HISS run on tin disulfide (SnS₂) [R3̄m], substitutional silver on the tin site (site 1 of 2), site fraction 1/12 finished: computed largest gap near E_F = 0.624 eV, computed electronic gap between occupied and empty levels = 0.000 eV [measured: undoped SnS2 (2H, P-3m1): band gap = 2.2 eV (indirect)]
DFT-PBEsol run on D019 Fe3Ga [P63/mmc], (10-10) surface, 13.2 Å film finished: average nearest-neighbor distance ⟨d_NN⟩ = 2.443 Å, z_max − z_min of the slab's atomic positions = 11.79 Å, shortest interatomic contact = 2.341 Å
DFT-HSE06 run on Ni1 Pd2 Si4 [C2/m] finished: density of electronic states g(E) within roughly 0.4 eV on either side of the Fermi level = 0.281 states/eV per atom
DFT-r2SCAN run on 1T-niobium diselenide finished: computed band-gap energy = 0.00 eV [measured: NbSe2 (2H, P63/mmc): band gap = 0 eV (a metal, no gap)]
DFT-PBEsol run on Co3 Cu1 [P3m1], substitutional zinc on the copper site (site 3 of 3), 11.1% Zn substitution finished: density of electronic states g(E) within roughly 0.4 eV on either side of the Fermi level = 0.912 states/eV per atom, electron spin polarization in an energy window around E_F = -55.29 %, total magnetic moment per cell = 42.65 μ_B, max. atomic spin moment m_s = 1.620 μ_B
DFT-HSE06 run on Cd1 Mg1 S1 Se1 [P4/mmm], substitutional gallium on the magnesium site, site fraction 1/8 (remark: doubtful: this method may have relaxed the cell to another structure than the given one) finished: density of electronic states g(E) within roughly 0.4 eV on either side of the Fermi level = 0.084 states/eV per atom
HSE03 run on (110)-oriented As1 La2 Te1 surface [P4/mmm], 15.6-Å-thick slab (remark: doubtful: it includes the strain energy of another functional's geometry) finished: surface energy = 0.45 J m-2
DFT-r2SCAN run on Au4 Ca2 Ga1 Zn3 [C222], substitutional silver on the gold site (site 3 of 3), site fraction 1/12 finished: substitutional energy = 1.01 eV
MEAM (force field) run on (112̄0)-oriented Co3 Cu5 surface [R3̄m], 6.2-Å-thick slab finished: surface energy = 1.62 J m-2
MS-B86bl run on Se7 Ta1 Te1 Zr3 [Cm], freestanding sheet, 1L nanosheet finished: work function = 4.90 eV
r2SCAN+rVV10 run on TaNbMoP3 [Amm2] finished: density of electronic states g(E) within roughly 0.4 eV on either side of the Fermi level = 0.286 states/eV per atom
DFT-HSE06 run on Heusler MnRu₂Sn (remark: not the ground state) finished: density of electronic states g(E) within roughly 0.2 eV on either side of the Fermi level = 0.706 states/eV per atom, electron spin polarization in an energy window around E_F = 75.44 %, max. atomic spin moment m_s = 4.055 μ_B [measured: ordered moment = 3.4 μB (for Mn, 15 K, neutron powder diffraction)]
v2-sregTM run on Si1 Ta1 [Pnma] finished: computed band-gap energy = 0.00 eV
N12 run on Al1 Pt2 [Pnma], substitutional tin on the aluminum site, site fraction 1/8 finished: density of electronic states g(E) within roughly 0.4 eV on either side of the Fermi level = 0.353 states/eV per atom
DFT-PBEsol run on (112̄0)-oriented C1 N2 V1 W2 surface [P6̄m2], 8.5-Å-thick slab finished: density of electronic states g(E) within roughly 0.2 eV on either side of the Fermi level = 0.425 states/eV per atom
DFT-HSE06 run on CuAl2-type diiron boride, substitutional gallium on the iron site, site fraction 1/16 (remark: doubtful: it includes the strain energy of another functional's geometry) finished: substitutional energy = 1.03 eV
DFT-r2SCAN run on Au5 Cr1 [Cmmm], neutral oxygen in an interstitial position, 24-site supercell, μ_Au at the Au-rich limit (remark: doubtful) finished: energy of formation = 0.88 eV
r2SCAN+D3(BJ) run on Al1 O6 Y3 [R3̄], neutral oxygen vacancy defect (next to 1 Al), 40-site supercell, all Δμ = 0 relative to the elemental phases (remark: doubtful: it includes the strain energy of another functional's geometry) finished: energy of formation = 7.31 eV
BEEF-vdW run on Ni5Ge [Cmme], (110) surface, 6.0 Å film (remark: doubtful: it includes the strain energy of another functional's geometry) finished: surface energy = 1.63 J m-2
DFT-r2SCAN run on (001)-oriented La2 Mg1 surface [Cmcm], 8.6-Å-thick slab (remark: doubtful: the cells may differ in a second way, such as a distortion that only some of them made, so their differences needn't come from the stated change) finished: z_max − z_min of the slab's atomic positions = 5.890 Å
DFT-r2SCAN run on Fe4PtPd2Ni3 [P4mm], (110) surface, 7.4 Å film finished: density of electronic states g(E) within roughly 0.2 eV on either side of the Fermi level = 0.722 states/eV per atom, electron spin polarization in an energy window around E_F = -67.76 %, max. atomic spin moment m_s = 3.359 μ_B
EAM (force field) run on Co1 Ni2 Ta1 [I4̄m2] finished: bulk modulus B = 215 GPa
DFT-PBEsol run on Al5 Co1 Ni2 Ru2 [P4/mmm], neutral nickel vacancy defect, 40-site supercell, all Δμ = 0 relative to the elemental phases finished: energy of formation = 1.56 eV
DFT-PBEsol run on B1 Ca1 Cu1 Ni3 [P6/mmm] finished: density of electronic states g(E) within roughly 0.4 eV on either side of the Fermi level = 0.377 states/eV per atom
TM run on (100)-oriented Hg2 Mg1 Te3 surface [Cmc2₁], 13.7-Å-thick slab finished: electron affinity (EA) = 4.08 eV
LC-ωPBE run on Au1 Bi1 Rb2 [Cmcm], substitutional potassium on the rubidium site, site fraction 1/16 finished: computed largest gap near E_F = 5.890 eV, computed electronic gap between occupied and empty levels = 5.890 eV
r2SCAN+rVV10 run on filled skutterudite Co₄SnSb₁₂, substitutional zinc on the cobalt site, site fraction 1/8 finished: density of electronic states g(E) within roughly 0.4 eV on either side of the Fermi level = 0.372 states/eV per atom
DFT-PBEsol run on Ce2 In2 La1 [Imm2] finished: density of electronic states g(E) within roughly 0.4 eV on either side of the Fermi level = 2.669 states/eV per atom, electron spin polarization in an energy window around E_F = 36.69 %, max. atomic spin moment m_s = 0.642 μ_B
MS-B86bl run on Hf1 Nb6 Ta1 [Amm2], substitutional manganese on the tantalum site, 16.7% Mn substitution finished: density of electronic states g(E) within roughly 0.4 eV on either side of the Fermi level = 1.334 states/eV per atom
r2SCAN+rVV10 run on Sb2 Sn1 Te4 [R3̄m], substitutional manganese on the tin site, site fraction 1/4 finished: total magnetic moment per cell = 5 μ_B, max. atomic spin moment m_s = 4.529 μ_B
DFT-PBEsol run on (112̄0)-oriented Ba2 I1 P1 surface [R3̄m], 11.7-Å-thick slab finished: electron affinity (EA) = 2.18 eV
PET-OMat-S (machine-learned potential) run on (001)-oriented Ca2 Mn1 N3 surface [P1̄], 17.3-Å-thick slab finished: surface energy = 0.96 J m-2